In experiments on Zn2SiO4 (R-3), the band gap is 5.4 eV (willemite). According to hybrid DFT (HSE06), Zn2SiO4 (space group R-3) has a calculated energy band gap of 4.8 eV. Experimentally, InSe (P63/mmc) has a band gap of 1.34 eV (as the energy of the lowest free exciton, at 17 K, by optical absorption, on a single crystal). According to r²SCAN+rVV10, beta-InSe has a calculated energy band gap of 0.8 eV. Measurements on CoCr2O4 (Fd-3m) find a band gap of 2.5 eV (single crystal, 10 K, optical conductivity onset from reflectivity). According to hybrid DFT (HSE06), spinel CoCr2O4 (space group Fd-3m) has a calculated energy band gap of 3.9 eV. At the hybrid DFT (HSE06) level, rhombohedral GeSi3Te4 (space group R3m) shows a calculated energy band gap of 0.2 eV. According to hybrid DFT (HSE06), orthorhombic potassium sodium selenide (KNaSe) (space group Pnma) has a calculated energy band gap of 3.0 eV. According to hybrid DFT (HSE06), AgGa3As2Se2 (space group P-4m2) has a calculated energy band gap of 1.0 eV. According to hybrid DFT (HSE06), orthorhombic copper mercury aluminum telluride (CuHg2AlTe4) (space group Pmn21) has a calculated energy band gap of 1.0 eV. According to r²SCAN+rVV10, InGa2P3 (space group Imm2) has a calculated energy band gap of 1.7 eV.